Within PBEsol, AgY2Cd in P4/mmm (biaxially strained by +2.4% in the (001) plane) is found to have a volume of 24.5 Å³/atom.

PdMn2Hf3 in P4/mmm was studied in PBEsol, where its formation energy equals -0.37 eV/atom.

Within HSE03, MgCdSeS in Pmm2 (-2.25% biaxial strain in the (001) plane, other dimensions held) is found to have a lowest optical phonon at the zone centre (negative if imaginary) of 38.75 cm⁻¹.

Within SCAN+rVV10, ScSbCo2O6 in R3 (remark: not the ground state; doubtful: it includes the strain energy of another functional's geometry) is found to have a formation energy of -2.10 eV/atom.

silver thiophosphate in Pmn2_1 (biaxially strained by +1% in the (100) plane) was studied in PET-MAD-S 1.6 (machine-learned potential), where its volume equals 21.5 Å³/atom. When unstrained Ag3PS4 (Pmn21) is measured, the volume is 21.32 Å³/atom (diffraction).

Within PET-OMat-S (machine-learned potential), Hg2BC2 in I4/mmm is found to have a lowest optical phonon at the zone centre (negative if imaginary) of 44.96 cm⁻¹.

Al4Rh3Cu in Im-3m was studied in PBEsol, where its bulk modulus equals 191 GPa.

AlGaB2Sb4 in Pmm2 (biaxially strained by +2% in the (001) plane) was studied in PET-OMat-S (machine-learned potential), where its volume equals 24.5 Å³/atom.

B2 NiAl in Pm-3m was studied in HISS, where its volume equals 11.6 Å³/atom. In experiments on it, the volume is 11.96 Å³/atom (diffraction).

half-Heusler TiCoSb in F-43m (-1% uniaxial strain along [110]) was studied in rSCAN, where its volume equals 16.6 Å³/atom.

Within rev-vdW-DF2, yttrium orthoaluminate in Imma is found to have a volume of 10.3 Å³/atom. Experimentally, YAlO3 (P63/mmc) has a volume of 12.34 Å³/atom (diffraction).

Mg3CdS2Te2 in Pm (biaxially strained by -0.75% in the (001) plane) was studied in HSE06, where its calculated smallest direct gap equals 1.839 eV.

Within MACE-MPA-0 (machine-learned potential), Ba2SnBiO6 in Fm-3m is found to have a formation energy of -2.13 eV/atom.

MoBa3O6 in R-3 was studied in evGW0@r²SCAN, where its calculated band gap equals 4.24 eV.

monoclinic gallium oxide (at 10 GPa) was studied in HSE06, where its calculated smallest direct gap equals 4.559 eV. In experiments on Ga2O3 (β, C2/m) at ambient pressure, the smallest direct gap is 4.9 eV (ARPES).

Within r²SCAN+rVV10, Ti3STe5 in P3m1 is found to have a formation energy of -0.96 eV/atom.